Calculated properties

crystal, symmetry, system, functional, remark, result, measured
ZrSb₂, #70, "(100) plane strained biaxially by -2.25%, remaining dimensions unchanged", r²SCAN, -, DOS within ~0.2 eV of E_F 0.580 states/eV per atom, -
W2Mo2SeTe7, P3m1, -3% biaxial strain in the (0001) plane, HSE06@PBE, -, theoretical band gap E_g 0.88 eV, -
ZnGeN₂, #166, -, LDA, -, hole eff. mass (directional harmonic avg.) 0.624 m0, -
Ir₂Cu, #140, -, SevenNet-0 (machine-learned potential), -, volume 14.2 Å³/atom, -
In₃AlP₄, #160, (0001) in-plane biaxial strain of +1%, GGA-PBEsol, -, perpendicular strain ε_⊥ along the (0001) normal -0.580 %, -
Ge₃Sn, #8, -, GGA-PBE, doubtful, Debye temperature (elastic) 282.2 K, -
γ''-FeN, -, uniaxial strain ε = +0.8% along [110], optB88-vdW, -, volume 9.5 Å³/atom, unstrained FeN (F-43m): volume = 9.99 Å³/atom (diffraction)
Sr2ZrHfO6, P4/mcc, -, GGA-PBEsol, -, relative energy vs. I4/m ordering 0.090 meV/atom, -
orthorhombic tridymite (SiO₂), #20, uniaxial strain ε = -2% along [001], GGA-PBE, -, volume 15.4 Å³/atom, unstrained SiO2 (C2221): volume = 15.08 Å³/atom (diffraction)
Cr₂F₃Cl₃, -, "isolated sheet, uniaxially strained in-plane by +1.6%, normal to a shortest lattice vector", GGA-PBEsol, -, average nearest-neighbour interatomic distance 2.089 Å; thickness excluding van der Waals radii 2.341 Å; shortest bond length from Cr to its first coordination sphere 1.960 Å; first-shell Cr bond distance (max.) 1.966 Å; resulting in-plane strain in the transverse direction -0.545 %, -
ZrTi₆N₇, #12, (001) in-plane biaxial strain of -0.8%, PET-OMAD-S (machine-learned potential), -, E_strained − E_unstrained 1.859 meV/atom; average in-plane stress (tensile positive) -3.883 GPa, -
Na₂PdC₂, #164, (0001) in-plane biaxial strain of -2%, GGA-PBEsol, -, a-axis length 4.370 Å; length of lattice vector c 5.221 Å; density ρ 3.393 g/cm^3; average nearest-neighbour interatomic distance 1.932 Å; shortest bond length from Pd to its first coordination sphere 1.976 Å; first-shell Pd bond distance (max.) 1.976 Å, unstrained Na2PdC2 (P-3m1): a = 4.464 Å (powder diffraction)
Rb₂KAsF₆, #225, +1.5% [001]/[110] shear strain, r²SCAN, -, average nearest-neighbour interatomic distance 2.317 Å; shortest bond length from F to its first coordination sphere 2.047 Å; first-shell F bond distance (max.) 2.047 Å, -
Mn₂SiTeO₇, #8, (001) in-plane biaxial strain of -1.6%, WC, -, maximum site-projected spin moment 3.589 μB, -
TaRuCoAl, #99, -, GGA-PBEsol, -, ρλ figure of merit for basal-plane transport 10.05 10⁻¹⁶ Ω m²; c-axis resistivity–mean free path product 49.43 10⁻¹⁶ Ω m²; polycrystalline Poisson's ratio ν (Hill average) 0.314; longitudinal sound velocity v_l (polycrystalline) 5.606 km s⁻¹; shear sound speed (polycrystalline) 2.920 km s⁻¹; Debye temperature (elastic) 407.2 K, -
rocksalt HfN, #225, -, LDA, -, elastic stiffness coefficient c44 131.0 GPa; polycrystalline Poisson's ratio ν (Hill average) 0.255; longitudinal sound velocity v_l (polycrystalline) 6.152 km s⁻¹; shear sound speed (polycrystalline) 3.529 km s⁻¹; Debye temperature (elastic) 522.9 K, "C44 = 150 GPa (295 K, neutron scattering), Poisson's ratio = 0.25 (cubic), Debye temperature = 421 K (B1, calorimetric, computed per mole of metal atoms, not per mole of all atoms, low-temperature specific heat)"